{"formula": "MgZn4S3Te2", "sg": "R3m", "xc": "r²SCAN", "lowest optical phonon at the zone centre (negative if imaginary) [cm⁻¹]": 27.94}
{"formula": "Ge2Sn", "sg": "P-3m1", "case": "(0001) biaxial strain, ε = -1%", "xc": "BEEF-vdW", "theoretical band gap [eV]": 0.0}
{"formula": "GeHfTi", "sg": "I4/mmm", "xc": "r²SCAN", "lattice constant a [Å]": 3.782, "lattice constant c [Å]": 14.79, "density [g/cm³]": 9.390, "mean distance to the nearest neighbour [Å]": 2.717}
{"formula": "OZr4", "sg": "Pm-3m", "xc": "GGA-PBEsol", "formation energy [eV per atom]": -1.2}
{"formula": "Hf3ZrGe4Sb4", "sg": "I4mm", "case": "at 4 GPa", "xc": "AM05", "volume [Å³ per atom]": 20}
{"formula": "Zr2PdSi2", "sg": "P4/mbm", "xc": "mBEEF", "volume [Å³ per atom]": 17}
{"formula": "AsBa4BiHg2Sb2", "sg": "Pm", "xc": "r²SCAN", "mean distance from As to its nearest neighbour [Å]": 2.673, "mean distance from Bi to its nearest neighbour [Å]": 3.050}
{"formula": "NiPtW", "sg": "I4mm", "xc": "r2SCAN+rVV10", "formation energy [eV per atom]": -0.1}
{"formula": "Al2B2Ga2PSb5", "sg": "C2", "xc": "MACE-MPA-0 (machine-learned potential)", "formation energy [eV per atom]": 0.1}
{"formula": "2H-SiC", "sg": "P63mc", "case": "+4.5% shear strain between [11-20] and [1-100]", "xc": "r²SCAN", "energy relative to the unstrained cell [meV/atom]": 13.94, "shear stress [GPa]": 9.591}
{"formula": "MgO2", "sg": "Pa-3", "case": "-1.5% uniaxial strain along [001]", "xc": "WC", "volume [Å³ per atom]": 10}
{"formula": "Al3InP2Sb2", "sg": "P3m1", "case": "+1.5% uniaxial deformation along [1-100]", "xc": "HSE", "theoretical smallest direct gap [eV]": 0.706, "energy relative to the unstrained cell [meV/atom]": 1.751, "uniaxial stress, positive in tension [GPa]": 1.440}
{"formula": "La4O4Se3", "sg": "Amm2", "xc": "HSE", "volume [Å³ per atom]": 21, "experiment": "volume 21.19 Å³/atom (diffraction)"}
{"formula": "Al3MnRh2", "sg": "P4/mmm", "case": "(110) biaxial strain, ε = +1%", "xc": "TPSS", "net magnetic moment [μB per atom]": 0.4}
{"formula": "AlLaYZn", "sg": "F-43m", "xc": "PET-MAD-S 1.6 (machine-learned potential)", "longitudinal speed of sound in a polycrystal [km/s]": 4.221, "transverse speed of sound in a polycrystal [km/s]": 2.362, "elastic Debye temperature [K]": 266.6}
{"formula": "LiNSr2Te", "sg": "P4/mmm", "xc": "SevenNet-l3i5 (machine-learned potential)", "elastic constant C44 [GPa]": 32.53, "Poisson's ratio (Hill average)": 0.246, "longitudinal speed of sound in a polycrystal [km/s]": 4.411, "transverse speed of sound in a polycrystal [km/s]": 2.562, "elastic Debye temperature [K]": 292.3}
{"formula": "AlB7N4P4", "sg": "P3m1", "xc": "GGA-PBEsol", "theoretical band gap [eV]": 0.0}
{"formula": "Al3InMg2O8", "sg": "Cm", "xc": "DD-r2SCANH+SOC", "theoretical smallest direct gap [eV]": 6.835}
{"formula": "MoPt", "sg": "Pmma", "xc": "EAM (force field)", "volume [Å³ per atom]": 16}
{"formula": "Zr2Pt2GeSi", "sg": "R3m", "xc": "HSEsol", "theoretical band gap [eV]": 1.6}
{"formula": "thallium monofluoride", "sg": "P4/nmm", "case": "at 2 GPa", "xc": "rVV10", "volume [Å³ per atom]": 20, "experiment": "TlF (P4/nmm) at ambient pressure: volume 21.91 Å³/atom (diffraction)"}
{"formula": "ordered In0.6Ga0.4P", "sg": "I-4m2", "xc": "r²SCAN", "formation energy [eV per atom]": -0.4}
{"formula": "copper(I) dicyanamide", "sg": "Cmcm", "case": "(010) biaxial strain, ε = +2%", "xc": "DFT-LDA", "remark": "doubtful: it relaxed to a cell whose proportions differ from the given one's by over 8%", "energy relative to the unstrained cell [meV/atom]": 1.844, "mean in-plane stress, positive in tension [GPa]": 1.351}
{"formula": "NNiSiY", "sg": "P4/nmm", "xc": "r²SCAN", "elastic constant C33 [GPa]": 337.0, "elastic constant C44 [GPa]": 105.2, "Poisson's ratio (Hill average)": 0.279, "longitudinal speed of sound in a polycrystal [km/s]": 6.885, "transverse speed of sound in a polycrystal [km/s]": 3.812, "elastic Debye temperature [K]": 530.5}
{"formula": "N2TaW", "sg": "Pmn21", "xc": "rMS-RPBEl", "density of states within about 0.2 eV of the Fermi level [states/eV per atom]": 0.468}
{"formula": "B1 titanium(IV) carbide", "case": "+2% uniaxial deformation along [111]", "xc": "WC", "remark": "without LO-TO splitting", "highest zone-center phonon frequency [cm⁻¹]": 541}
{"formula": "HfNbF6", "sg": "Fm-3m", "xc": "r²SCAN", "remark": "doubtful: a missing or small moment may come from starting with too little spin, or none; without LO-TO splitting", "highest zone-center phonon frequency [cm⁻¹]": 540}
{"formula": "As2Ni2Ta", "sg": "P-3m1", "xc": "PBEsol+DMFT", "largest lasting moment of a d shell in the paramagnet [μB]": 0.032, "largest instantaneous moment of a d shell [μB]": 0.977, "mass enhancement of the quasiparticles": 1.146}
{"formula": "O4ScW", "sg": "Cmmm", "xc": "GGA-PBEsol", "bulk modulus [GPa]": 214}
{"formula": "LaMgNS", "sg": "P4/mmm", "xc": "GGA-PBEsol", "lowest optical phonon at the zone centre (negative if imaginary) [cm⁻¹]": -334.8}
{"formula": "BHf2Se MAX phase", "case": "in the Hf2CSe lattice", "xc": "DFT-LDA", "density of states within about 0.2 eV of the Fermi level [states/eV per atom]": 0.424}
{"formula": "CsClF6", "sg": "R-3", "xc": "PBEsol+D3(BJ)", "volume [Å³ per atom]": 16}